compound; space group; case; theory; remark; result; measured
Ti2Cu3; I4/mmm; +0.5% biaxial strain in the (001) plane; SevenNet-l3i5 (machine-learned potential); -; mean atomic volume 14.0 Å^3/atom; unstrained Ti2Cu3 (I4/mmm): volume = 13.77 Å³/atom (diffraction)
La4Ge2SSe; P2/m; -; r2SCAN meta-GGA; -; mean atomic volume 29.4 Å^3/atom; -
C54 TiSi2; Fddd; +2.25% shear strain between [100] and [001]; SCAN; -; N(E) within ~0.2 eV of E_F 0.349 states/eV per atom; -
Cd2Si2Sb3P; C2; -; PET-MAD-S 1.6 (machine-learned potential); without LO-TO splitting; top zone-centre optical mode 431 1/cm; -
Sb4S3; R-3m; -; rev-vdW-DF2; -; mean atomic volume 26.1 Å^3/atom; -
Sc2SnGeO5; P3m1; -; revTPSS; -; calculated bandgap 0.00 eV; -
Ru6CoAl; Pm-3; -; MACE-MPA-0 (machine-learned potential); -; mean atomic volume 13.8 Å^3/atom; -
CaLiGa3; I-4m2; -; r2SCAN+SOC; -; formation energy per atom -0.48 eV/atom; -
Cs2UO4; I4/mmm; -; r2SCAN meta-GGA; -; "lattice parameter a 4.403 Å; cell parameter along the c axis 14.98 Å; crystal density 6.495 g/cm³; mean NN distance 2.350 Å; shortest center-to-vertex distance in the Cs coordination polyhedron 3.140 Å; longest center-to-vertex distance in the Cs coordination polyhedron 3.235 Å"; a = 4.38, c = 14.79 Å (K2MgF4 type), density = 6.6 g/cm³ (tetragonal, 298 K)
Ag3Zn2F7; I4/mmm; at 16 GPa; r2SCAN meta-GGA; -; electron effective mass m* 0.43 m0; -
Sr3Bi2O4Te2; R-3m; -; SevenNet-l3i5+D3(BJ) (machine-learned potential); without LO-TO splitting; top zone-centre optical mode 389 1/cm; -
Sc5PSe4; I4/m; pressurized to 2 GPa; r2SCAN meta-GGA; -; N(E) within ~0.2 eV of E_F 0.466 states/eV per atom; -
Co3Ni2; P4/mmm; (110) biaxial strain, ε = +1.5%; PET-OMat-S (machine-learned potential); -; "energy relative to the unstrained structure 3.157 meV/atom; mean in-plane stress σ_∥ (positive = tensile) 2.960 GPa"; -
Nb3Te2; I4/mmm; +0.75% uniaxial strain parallel to [110]; rev-vdW-DF2; -; mean atomic volume 22.4 Å^3/atom; -
cubic SrNbO3; -; under biaxial strain of +2% in the (001) plane, other dimensions fixed; optB88-vdW; -; N(E) within ~0.2 eV of E_F 0.261 states/eV per atom; -
Mg2CoZn3; R-3m; shear strain of +1.2% between the [11-20] and [1-100] directions; r2SCAN meta-GGA; -; "N(E) within ~0.2 eV of E_F 0.481 states/eV per atom; energy relative to the unstrained structure 0.389 meV/atom; shear stress 0.694 GPa"; -